Computed values

Compound; Space group; System; Functional; Result; experiment
CsRb2Ag2GaS4; P21/c; -; r2SCAN+rVV10; "shear modulus 7 GPa; Young's modulus E 19 GPa"; -
monoclinic SnGaIn2Ni2O8; Cm; -; DFT-r2SCAN; "density 6.57 g/cm³; decomposition energy ΔEd (compound minus competing phases) 130 meV per atom; crystal binding energy relative to isolated atoms 4.63 eV per atom; total density of states (TDOS) at EF 0.17 per eV per atom"; -
triclinic SnCa2SiO4IBr; P-1; -; r2SCAN+rVV10; "density 3.94 g/cm³; decomposition energy ΔEd (compound minus competing phases) 31 meV per atom; crystal binding energy relative to isolated atoms 5.26 eV per atom"; -
orthorhombic BiGe3O8; Immm; -; DFT-r2SCAN; "rms electron velocity at the Fermi level 3.76 10⁵ m/s; ωp,a 3.59 eV; intraband plasma frequency for b-axis polarisation 1.09 eV; intraband plasma frequency for c-axis polarisation 2.10 eV"; -
monoclinic Tl2V3O7 (thallium vanadium oxide); C2/m; -; r2SCAN+U; "shear modulus 12 GPa; Young's modulus E 31 GPa"; -
cubic ScNiZnAl intermetallic; F-43m; -; DFT-r2SCAN; "density 5.56 g/cm³; decomposition energy ΔEd (compound minus competing phases) 63 meV per atom; crystal binding energy relative to isolated atoms 3.94 eV per atom; total density of states (TDOS) at EF 0.44 per eV per atom"; -
BaGaSi5; Pnma; -; DFT-PBEsol; "density 4.08 g/cm³; decomposition energy ΔEd (compound minus competing phases) 10 meV per atom; total density of states (TDOS) at EF 0.15 per eV per atom"; -
Pt3Se4; R-3m; -; optB86b-vdW; "density 10.65 g/cm³; decomposition energy ΔEd (compound minus competing phases) 11 meV per atom; total density of states (TDOS) at EF 0.34 per eV per atom"; -
triclinic BaTiO4BF; P1; -; DFT-r2SCAN; net magnetic moment μ 0.0 μB per atom; -
cubic ordered InAs0.25P0.75; P-43m; -; r2SCAN+rVV10; net magnetic moment μ 0.0 μB per atom; -
orthorhombic Y2Pd5Ga3 intermetallic; Cmc21; -; DFT-r2SCAN; E_form -0.8 eV per atom; -
rhombohedral VMo2C2 (vanadium molybdenum carbide); R-3m; (01-15) slab; DFT-r2SCAN; work function Φ 4.5 eV; -
tetragonal CaZnTi2O6 (calcium zinc titanium oxide); P42mc; -; r2SCANh; "optical dielectric constant 5.49; lowest zone-centre optical mode frequency 58 cm-1; top of the phonon spectrum at Γ with the LO–TO correction applied 800 cm-1"; -
monoclinic Mg3Te2Se; Cc; -; HSEsol; "optical dielectric constant 4.84; lowest zone-centre optical mode frequency 43 cm-1; top of the phonon spectrum at Γ with the LO–TO correction applied 312 cm-1"; -
monoclinic SrYTiN3 (strontium yttrium titanium nitride); C2/c; -; DFT-r2SCAN; V/N 15 Å³/atom; -
tetragonal Fe2TeO6; P42/mnm; temperature: 300; Boltzmann equation in PET-OMat, on a structure that the potential relaxed and DFT didn't; "proportion of lattice thermal conductivity due to interband phonon tunnelling at room temperature (Boltzmann transport, machine-learned interatomic potential) 2.26 %; four-phonon scattering fraction for heat-carrying phonons at room temperature (BTE, MLIP) 3.8 %; phonon mean free path at 50% cumulative lattice thermal conductivity at room temperature (BTE, machine-learning potential) 54.1 nm; lattice contribution to the a-axis thermal conductivity at room temperature (MLFF + BTE) 14.50 W/m-K; b-axis lattice thermal conductivity at room temperature (machine-learned interatomic potential, phonon BTE) 14.50 W/m-K; κL along c at room temperature (MLIP-BTE) 20.23 W/m-K"; -
trigonal Li3YAs2 (lithium yttrium arsenide); P-3m1; (0001) slab; DFT-r2SCAN; valence band maximum below the vacuum level 3.0 eV; -
Ruddlesden–Popper Ti2Sr3O7; I4/mmm; -; DFT-HSE06; "calculated minimum direct band gap 3.73 eV; calculated SOC-corrected band gap 3.44 eV"; band gap = 3.14 eV (powder, UV-visible diffuse reflectance)
trigonal W2Si2AsP5; P3m1; temperature: 300; Boltzmann equation in r2SCAN+rVV10; "r2SCAN BTE lattice thermal conductivity at room temperature, averaged over x, y and z 60.32 W/m-K; r2SCAN BTE phonon thermal conductivity κph in the direction of poorest heat conduction at room temperature 2.08 W/m-K; lattice thermal conductivity anisotropy κ_max/κ_min at room temperature (dispersion-corrected r2SCAN) 43.0; average frequency-normalised phonon broadening at room temperature from r2SCAN including dispersion interactions 0.2 %; fractional contribution of intermode tunnelling to κph at room temperature from the phonon Boltzmann equation in r2SCAN 0.00 %"; -
rhombohedral Ti3ON; R-3; compare: mixture; DFT (LDA); "V0 (LDA) 10.60 Å³/atom; LDA formation energy -2.145 eV per atom"; -
Na2MgMnF6; Pna21; -; r2SCAN+U, with HSE06's ε∞; static dielectric constant ε0 10; -
monoclinic LaYIn2Bi4 intermetallic; Pm; spin-orbit: if heavy; the Boltzmann equation for a metal (on r2SCAN's electron-phonon coupling, with PBEsol's spin-orbit correction); "r2SCAN electron-phonon resistivity at room temperature, SOC-corrected where applicable 44.13 uOhm cm; phonon-limited resistivity along the most conductive direction at room temperature 30.33 uOhm cm; ρ_max/ρ_min over crystal directions 9.18; r2SCAN electron mean free path at room temperature, including any spin-orbit correction 7.8 nm; Drude relaxation time at room temperature (r2SCAN, with any spin-orbit correction) 10.3 fs; r2SCAN resistivity of a square wire of width 8 nm at room temperature, including any spin-orbit correction 61.5 uOhm cm"; -
tetragonal ordered Mg2.5Zn0.5Ga; I4/mcm; (411) slab; DFT-r2SCAN; specific surface energy 0.7 J m-2; -
monoclinic Cu2MgIn2S5 (copper magnesium indium sulfide); Cm; -; DFT-HSE06; calculated minimum direct band gap 1.26 eV; -
tetragonal GaMg2SbN4; I-42m; -; DFT-r2SCAN; "shear modulus 74 GPa; Young's modulus E 189 GPa"; -
trigonal Ca4Zn2Te3 (calcium zinc telluride); P-3m1; (01-13) slab; r2SCAN+rVV10; work function Φ 3.6 eV; -
Ca4Ta2O9; P-3c1; -; DFT-r2SCAN; calculated energy band gap 5.1 eV; -
Ti4RuOs3; P4/mmm; -; the Boltzmann equation for a metal (r2SCAN, scaled by Ziman's formula, with PBEsol's spin-orbit correction); phonon-limited resistivity at 77 K from the Ziman formula (r2SCAN, including any spin-orbit correction) 0.67 uOhm cm; -
monoclinic ScLaSi2O4N2; C2/c; (010) slab; DFT-r2SCAN; specific surface energy 1.3 J m-2; -
orthorhombic Sb2Se3; -; carriers: electrons; DFT-HSE06; "HSE06 electron effective mass along the lightest direction without SOC 0.15 m0; HSE06 conduction-band effective mass in the heavy-mass direction neglecting spin–orbit interaction 5.00 m0; assured electron density-of-states effective mass (HSE06, without SOC) 1.28 m0; electron Fermi surface complexity factor (HSE06, no SOC) 6.2; assured n-type complexity factor calculated with HSE06 neglecting spin-orbit interaction 6.2; non-SOC HSE06 minimum direct CB to CB+1 energy difference near the conduction band bottom 0.00 eV"; -
monoclinic WCaON2; P21; -; DFT-r2SCAN; E_form -1.6 eV per atom; -
triclinic Al2Au2SrBa2O5; P1; -; G0W0 with spin-orbit coupling; calculated energy band gap 0.6 eV; -